Simulation summary

## BaLa3Pd (space group Pm-3m)
r2SCAN results
calculated E_gap: 0.00 eV

## GaSb3As4 (space group P-3m1)
HSE06 results
calculated E_gap: 0.00 eV

## GeSiC2 (space group P-4m2), +2.4% (001) biaxial strain
TM results
calculated E_gap: 1.62 eV

## Rb2MgZnSTe2 (space group Cm), constrained to the K2MgZnSTe2 lattice
DSH+SOC results
calculated E_gap: 3.77 eV

## MgZn3O4 (space group P-43m)
PBEsol+D3(BJ) results
calculated E_gap: 1.26 eV
measured: Mg0.25Zn0.75O (alloy, wurtzite, P63mc): band gap 3.8 eV (film, 300 K, optical absorption)

## AlB2P3 (space group P3m1), uniaxial [0001] strain of +0.75%
HSEsol results
calculated E_gap: 0.65 eV

## SnPb3Se2Te2 (space group Fmm2)
HSE06 results
calculated E_gap: 0.39 eV

## TiTaAlN (space group P-6m2)
MS-B86bl results
calculated E_gap: 0.00 eV

## SrNi2Si2N (space group I4/mmm), uniaxial [100] strain of +2%
r²SCAN-L results
calculated E_gap: 0.00 eV

## MgHgZn2Se4 (space group P-4m2), -4.5% biaxial strain in the (001) plane
r²SCAN50 results
remark: doubtful: differences from other cells or methods may come from unequal k-meshes, smearings or other settings
calculated E_gap: 4.03 eV

## Cu2CdGeSSe3 (space group Cm), at 1 GPa
HSE12s results
calculated E_gap: 1.29 eV

## Ta2Si3Ge5 (space group R3m)
SCAN+rVV10 results
calculated E_gap: 0.00 eV